{"formula": "TiSi3C4", "sg": "R3m", "case": "at 4 GPa", "xc": "HSE06 hybrid DFT", "theoretical minimum vertical band gap [eV]": 2.366}
{"formula": "MgWS4", "sg": "No. 15", "xc": "DFT-LDA", "theoretical minimum vertical band gap [eV]": 0.619}
{"formula": "ZrSe2", "sg": "No. 166", "xc": "HSE06 hybrid DFT", "theoretical minimum vertical band gap [eV]": 1.825, "lab value": "ZrSe2 (P-3m1): smallest direct gap 1.61 eV"}
{"formula": "Cd3SnS3Se", "sg": "No. 160", "xc": "HISS", "remark": "doubtful", "theoretical minimum vertical band gap [eV]": 1.856}
{"formula": "γ-TaNO", "case": "(001) in-plane biaxial strain of -2.4%, no out-of-plane cell relaxation", "xc": "AM05", "theoretical minimum vertical band gap [eV]": 2.449, "lab value": "unstrained TaNO (C2/m): smallest direct gap 2.59 eV (powder, optical)"}
{"formula": "chalcopyrite ZnGeAs2", "sg": "I-42d", "xc": "evGW0@r²SCAN", "theoretical minimum vertical band gap [eV]": 1.208, "lab value": "band gap 1.15 eV (chalcopyrite, 300 K)"}
{"formula": "Cs2BaCd2Se4", "sg": "No. 12", "case": "uniaxially strained by +2.4% along [100]", "xc": "DD-RSH-CAM", "theoretical minimum vertical band gap [eV]": 3.111}
{"formula": "Zn2MoO5", "sg": "No. 5", "case": "pressure: 6 GPa", "xc": "DD-PBE0", "theoretical minimum vertical band gap [eV]": 3.768}
{"formula": "RbLi2Bi", "sg": "No. 160", "case": "lattice fixed to that of RbLi2Sb", "xc": "HSE06 hybrid DFT", "remark": "doubtful", "theoretical minimum vertical band gap [eV]": 0.492}
{"formula": "BeMg3Te4", "sg": "No. 8", "case": "uniaxially strained by -1% along [010]", "xc": "HSE06 hybrid DFT", "theoretical minimum vertical band gap [eV]": 3.085}
{"formula": "AlB2P3", "sg": "P3m1", "xc": "HSE03", "remark": "doubtful", "theoretical minimum vertical band gap [eV]": 1.396}
{"formula": "RhAsSe", "sg": "No. 198", "case": "(111) in-plane biaxial strain of +1.5%, no out-of-plane cell relaxation", "xc": "HSE06 hybrid DFT", "theoretical minimum vertical band gap [eV]": 1.888}
{"formula": "SnSSe", "sg": "No. 109", "case": "uniaxially strained by +1% along [110]", "xc": "BLYP", "theoretical minimum vertical band gap [eV]": 0.718}
{"formula": "BaWSe4", "sg": "No. 141", "case": "(001) biaxial strain, ε = +2%", "xc": "DFT (PBEsol)", "theoretical minimum vertical band gap [eV]": 1.056}
{"formula": "Mg3Cd2Se5", "sg": "No. 166", "xc": "SOGGA", "theoretical minimum vertical band gap [eV]": 1.175}
{"formula": "chalcopyrite MgSiAs2", "sg": "I-42d", "case": "-1.5% biaxial strain in the (001) plane", "xc": "B3PW91", "theoretical minimum vertical band gap [eV]": 2.429, "energy difference ΔE with respect to the unstrained lattice [meV atom⁻¹]": 2.699, "average of the two in-plane principal stresses (tension taken as positive) [GPa]": -1.226, "lab value": "unstrained MgSiAs2 (I-42d): optical gap 1.83 eV (at an unstated temperature)"}
{"formula": "BeZn3Te4", "sg": "No. 121", "case": "(001) biaxial strain, ε = -2%", "xc": "DFT (PBEsol)", "theoretical minimum vertical band gap [eV]": 1.810}
{"formula": "RbInSe", "sg": "No. 63", "case": "[010] axis strained by +2%, remaining dimensions unchanged", "xc": "r2SCAN meta-GGA", "remark": "doubtful: the gap is so narrow that the bands may be crossed or inverted", "theoretical minimum vertical band gap [eV]": 0.083}
{"formula": "Cd2Hg3S5", "sg": "No. 160", "xc": "PBEsol+D3(BJ)", "theoretical minimum vertical band gap [eV]": 0.168}
{"formula": "KClF6", "sg": "No. 148", "case": "[11-20] axis strained by +2.25%, remaining dimensions unchanged", "xc": "HISS", "theoretical minimum vertical band gap [eV]": 4.898}
{"formula": "In4GaAl3Sb8", "sg": "No. 115", "xc": "r2SCAN meta-GGA", "theoretical minimum vertical band gap [eV]": 0.658}
{"formula": "AlP", "sg": "P42/mnm", "case": "on the lattice of AlAs", "xc": "GLLB-SC", "theoretical minimum vertical band gap [eV]": 3.291, "lab value": "unstrained AlP (F-43m): smallest direct gap 3.62 eV (experimental value from Madelung's handbook)"}
{"formula": "Ca2AgO6I", "sg": "No. 146", "case": "[1-100] axis strained by +4.5%, remaining dimensions unchanged", "xc": "evGW0@r²SCAN", "theoretical minimum vertical band gap [eV]": 3.864}
{"formula": "CaIrO3-type MgSiO3", "xc": "PBEsol+D3(BJ)", "theoretical minimum vertical band gap [eV]": 5.053, "lab value": "MgSiO3 (enstatite, Pbca): band gap 8.8 eV (300 K, normal-incidence specular reflectance)"}
{"formula": "Cd3Hg2Se3Te2", "sg": "No. 8", "xc": "mTASK", "theoretical minimum vertical band gap [eV]": 0.756}
{"formula": "Ba2SnS3", "sg": "No. 164", "xc": "DFT-LDA", "theoretical minimum vertical band gap [eV]": 1.515}
{"formula": "AlGaTe3", "sg": "No. 9", "case": "(100) biaxial strain, ε = +1%", "xc": "HSE06 hybrid DFT", "theoretical minimum vertical band gap [eV]": 1.404, "energy difference ΔE with respect to the unstrained lattice [meV atom⁻¹]": 1.056, "average of the two in-plane principal stresses (tension taken as positive) [GPa]": 0.505}
{"formula": "MgZnSe2", "sg": "No. 160", "case": "pressure: 3 GPa", "xc": "DD-r²SCANH", "theoretical minimum vertical band gap [eV]": 3.479}
{"formula": "MgSnO3", "sg": "P21/m", "case": "on the lattice of MgGeO3", "xc": "HSE06+D3", "theoretical minimum vertical band gap [eV]": 3.282}
{"formula": "Ba4SrAu2S7O", "sg": "No. 8", "case": "(100) biaxial strain, ε = -1.5%", "xc": "HSE06 hybrid DFT", "theoretical minimum vertical band gap [eV]": 1.183}
{"formula": "wurtzite CdS", "sg": "No. 186", "case": "strained +1.5% in shear between [0001] and [1-100]", "xc": "vdW-DF-cx", "theoretical minimum vertical band gap [eV]": 1.246, "lab value": "unstrained CdS (wurtzite, P63mc): band gap 2.42 eV (at Γ)"}
{"formula": "CuIn2AsSe2", "sg": "No. 119", "case": "(001) biaxial strain, ε = +3%", "xc": "HSE06 hybrid DFT", "theoretical minimum vertical band gap [eV]": 0.265, "energy difference ΔE with respect to the unstrained lattice [meV atom⁻¹]": 10.45, "average of the two in-plane principal stresses (tension taken as positive) [GPa]": 2.048}